Formula & Symmetry & System & Method & Result & expt. \\
\hline
Na₂LiGaAs₂ & No. 64 & - & PBE & lattice constant a 12.19 Å; lattice constant b 14.19 Å; lattice constant c 5.915 Å; density 3.538 g/cm³; mean distance to the nearest neighbour 2.745 Å; shortest distance between two atoms 2.558 Å & a = 12.051, b = 14.034, c = 5.908 Å (diffraction, on the paper's own axes) \\
berndtite (stannic sulfide) & No. 164 & under +1.6% of biaxial strain in the (0001) plane & PBE+D3(BJ) & lattice constant a 3.728 Å; lattice constant c 5.716 Å & unstrained SnS2 (CdI2 type, P-3m1): a = 3.644 Å (single crystal) \\
Cu & Fm-3m & Pd substituting for Cu, 1 in 27 & PBE & lattice constant a 3.647 Å; mean distance from the doped site to its 12 nearest neighbours 2.608 Å; change in volume per atom 1.276 % & - \\
GeBi₂Te₄ & No. 160 & - & rev-vdW-DF2 & lattice constant a 4.353 Å; lattice constant c 41.69 Å; density 7.289 g/cm³; mean distance to the nearest neighbour 3.041 Å; mean spacing of the layers 13.90 Å & GeBi2Te4 (hexagonal, R-3m): density = 7.54 g/cm³ (experimental density) \\
HfSnS₃Se & No. 156 & - & PBE+D3(BJ) & lattice constant a 3.663 Å; lattice constant c 11.71 Å & - \\
tellurium(VI) oxide & No. 167 & fluorine-for-oxygen substitution, 1 in 24 & PBE & lattice constant a 5.088 Å; lattice constant c 13.35 Å; mean distance from the doped site to its 2 nearest neighbours 2.090 Å; change in volume per atom 2.718 % & - \\
SnSi7 & R3 & - & PBE & lattice constant a 9.731 Å; lattice constant c 5.826 Å & - \\
Na₃CaYSe₄ & No. 215 & lutetium-for-yttrium substitution, 1 in 4 & r2SCAN & lattice constant a 6.505 Å; mean distance from the doped site to its 4 nearest neighbours 2.724 Å; change in volume per atom -0.544 % & - \\